First-principles data

SrInAlO4 (R-3) | r²SCAN | calculated energy gap 3.32 eV
CoCl2 (I-42d) | r2SCAN+U+rVV10 | calculated energy gap 3.39 eV; vs lab value: CoCl2 (R-3m): optical gap 3.35 eV (single crystal, charge-transfer absorption edge)